Calculated properties

Crystal & Symmetry & System & Theory & Remark & Result & experiment \\
\hline
LaInAl$_{2}$N$_{4}$ & I$\bar{4}$ & - & PBEsol & - & calculated minimum direct energy gap 1.094 eV & - \\
Li2BaCaSb2 & P-3m1 & - & vdW-DF3-opt2 & - & calculated minimum direct energy gap 0.717 eV & - \\
AlSiP & P3m1 & uniaxial ε_[0001] = -4.5%, ε$_{⊥}$ = 0 & HSE06 & - & calculated minimum direct energy gap 2.245 eV & - \\
Bi2O2Se & I4/mmm & +2.4% shear strain between [100] and [001] & HSE06 & - & calculated minimum direct energy gap 2.128 eV & - \\
Ga$_{4}$BAs$_{5}$ & I$\bar{4}$ & - & PBEsol & - & calculated minimum direct energy gap 0.973 eV & - \\
Sr3PbSe4 & P4/mmm & -1% biaxial strain in the (001) plane & r²SCAN & - & calculated minimum direct energy gap 1.573 eV & - \\
NaAlPH & P6$_{3}$mc & - & r2SCAN0 & - & calculated minimum direct energy gap 4.727 eV & - \\
Ca$_{2}$SnO$_{4}$ & Pbam & under 3 GPa & vdW-DF3-opt1 & - & calculated minimum direct energy gap 2.928 eV & Ca2SnO4 (Pbam) at ambient pressure: band gap 5.05 eV \\
InTe & R3m & (0001) plane strained biaxially by -3% & optB86b-vdW & - & calculated minimum direct energy gap 0.859 eV & unstrained InTe (tetragonal TlSe-type, I4/mcm): band gap 0.4 eV (77 K, scanning tunnelling spectroscopy) \\
YSH & P6$_{3}$/mmc & (11$\bar{2}$0) plane strained biaxially by -2% & SCAN0 & - & calculated minimum direct energy gap 3.768 eV; strain energy per atom 9.714 meV per atom; average in-plane stress (σ$_{xx}$ + σ$_{yy}$)/2 (tensile > 0) -4.885 GPa & - \\
Sr$_{2}$Cu$_{2}$HfSe$_{5}$ & C2/m & - & HSE06 & - & calculated minimum direct energy gap 1.053 eV & - \\
InAl$_{3}$As$_{4}$ & P$\bar{4}$3m & uniaxial strain ∥ [001]: +1.6% & PBEsol & - & calculated minimum direct energy gap 1.232 eV & - \\
Zn2TiO4 & Fd-3m & on the lattice of Zn2HfO4 & HSE06 & - & calculated minimum direct energy gap 4.856 eV & unstrained Zn2TiO4 (cubic inverse spinel, Fd-3m): optical gap 3.56 eV (direct Tauc plot, phase assigned within multiphase powder, diffuse reflectance Tauc plot) \\
Ca3Bi2 & P-3m1 & - & r²SCAN & doubtful: it relaxed to a cell whose proportions differ from the given one's by over 8% & calculated minimum direct energy gap 1.159 eV & - \\
Ti$_{3}$N$_{4}$ & C2/m & in the Hf$_{3}$N$_{4}$ lattice & LDA & - & calculated minimum direct energy gap 0.788 eV & - \\
rock-salt GaN & - & - & vdW-DF3-opt1 & - & calculated minimum direct energy gap 2.604 eV & GaN (2H, P63mc): band gap 3.4 eV \\
BaCaBeSb$_{2}$ & Cmc2$_{1}$ & - & HISS & - & calculated minimum direct energy gap 0.997 eV & - \\
In$_{2}$TiF$_{6}$ & C2/m & - & HSE06 & - & calculated minimum direct energy gap 2.334 eV & - \\
Na$_{2}$SrSnBr$_{6}$ & R3 & in the Na$_{2}$CaSnBr$_{6}$ lattice & revM11 & - & calculated minimum direct energy gap 8.648 eV & - \\
PbCdSn$_{2}$S$_{4}$ & P2/m & - & LAK & doubtful: the gap is so narrow that the bands may be crossed or inverted & calculated minimum direct energy gap 0.571 eV & - \\
CsGaCdBr$_{6}$ & P312 & in the CsScCdBr$_{6}$ lattice & HSE06 & - & calculated minimum direct energy gap 3.648 eV & - \\
Li$_{7}$O$_{2}$Cl$_{3}$ & I4/mmm & - & WC & - & calculated minimum direct energy gap 5.312 eV & - \\
BaSi2 & P4332 & -2% biaxial strain in the (111) plane & HISS & - & calculated minimum direct energy gap 0.485 eV; strain energy per atom 9.735 meV per atom; average in-plane stress (σ$_{xx}$ + σ$_{yy}$)/2 (tensile > 0) -3.230 GPa & BaSi2 (Pnma): smallest direct gap 1.39 eV (film, 500 nm, 295 K, direct absorption edge from photocurrent spectrum) \\
cubic Na3Sb & Fm-3m & -1% uniaxial strain along [001] & vdW-DF3-opt1 & - & calculated minimum direct energy gap 0.530 eV & Na3Sb (hexagonal, Na3As type, P63/mmc): band gap 1.1 eV (n-type) \\